First-principles data

When BaTiO3 (Pm-3m) at ambient pressure is measured, the volume is 13.61 Å³/atom (diffraction). Within PBEsol, cubic BTO (Pm-3m) (at 4 GPa) is found to have a volume per atom of 12.3 Å^3/atom.
Within PBE, monoclinic lutetium niobate (LuNbO4) (P21) is found to have a volume per atom of 12.0 Å^3/atom.
rhombohedral Ga3AlO6 (R3) (+1.2% uniaxial strain along [1-100]) was studied in MACE-MPA-0+D3(BJ) (machine-learned potential), where its volume per atom equals 9.5 Å^3/atom.
trigonal TiNb3Al2C2 (P3m1) (+1.2% biaxial strain in the (0001) plane) was studied in PET-MAD-S 1.6 (machine-learned potential), where its volume per atom equals 14.5 Å^3/atom.
As measured, BP (F-43m) has a volume of 11.77 Å³/atom (diffraction). Within r2SCAN+rVV10, hexagonal boron phosphide (BP) (P63/mmc) is found to have a volume per atom of 16.2 Å^3/atom.
orthorhombic SnHfSe4 (Cmmm) was studied in PET-OMAD-S (machine-learned potential), where its volume per atom equals 26.2 Å^3/atom.
tetragonal Ba2TiSnO6 (P4/mmm) (-3% biaxial strain in the (110) plane) was studied in rigid-ion Morse (force field), where its volume per atom equals 12.9 Å^3/atom.
hexagonal InScO3 (P63/mmc) (+1.5% biaxial strain in the (0001) plane) was studied in PBEsol, where its volume per atom equals 12.9 Å^3/atom.
Within PBEsol, PbRuO2S (P4/mmm) is found to have a volume per atom of 14.9 Å^3/atom.
Measurements on unstrained YNbO4 (C2/c) find a volume of 12.22 Å³/atom (diffraction). Within PET-OMAD-S (machine-learned potential), monoclinic yttrium niobate (YNbO4) (P21/c) (-0.5% biaxial strain in the (100) plane) is found to have a volume per atom of 12.9 Å^3/atom.
monoclinic GeSi2N4 (Pm) (-2.4% biaxial strain in the (100) plane) was studied in GFN1-xTB (tight binding), where its volume per atom equals 11.5 Å^3/atom.
Experimentally, AlTaO4 (C2/m) at ambient pressure has a volume of 11.73 Å³/atom (diffraction). Within SevenNet-0+D3(BJ) (machine-learned potential), monoclinic aluminum tantalate (AlTaO4) (P2/c) (at 3 GPa) is found to have a volume per atom of 10.0 Å^3/atom.
In the lab, Cd2As2O7 (C2/m) shows a volume of 13.55 Å³/atom (293 K, diffraction). thortveitite-type Cd2As2O7 (C2/m) was studied in PBEsol, where its volume per atom equals 13.9 Å^3/atom.
Within PBE, monoclinic Hf2Ti2CN3 (Cm) (-0.8% biaxial strain in the (001) plane) is found to have a volume per atom of 10.8 Å^3/atom.
When unstrained Hf3Ni2Si3 (Cmcm) is measured, the volume is 15.35 Å³/atom (diffraction). Within SevenNet-0 (machine-learned potential), Hf3Ni2Si3 (Cmcm) (+1.6% biaxial strain in the (010) plane) is found to have a volume per atom of 15.4 Å^3/atom.
tetragonal MoWO6 (P4/mmm) (+1.5% biaxial strain in the (001) plane) was studied in PBE, where its volume per atom equals 14.4 Å^3/atom.